Calculated properties

- BeCu2GeS4 in I-4, -1% biaxial strain in the (001) plane: HSE calculated energy band gap 2.44 eV
- D019 Fe3Ga in P63/mmc, two-up, one-down spin sequence: GGA-PBEsol density of states within about 0.2 eV of the Fermi energy 1.353 states/eV per atom, spin polarization ratio near the Fermi energy 3.80 %, maximum site-projected spin moment 2.025 μ_B, energy relative to the FM-initialized state 196.1 meV per Fe atom [experimental value: Fe3Ga (Fm-3m): ordered moment 1.7 μB (for Fe)]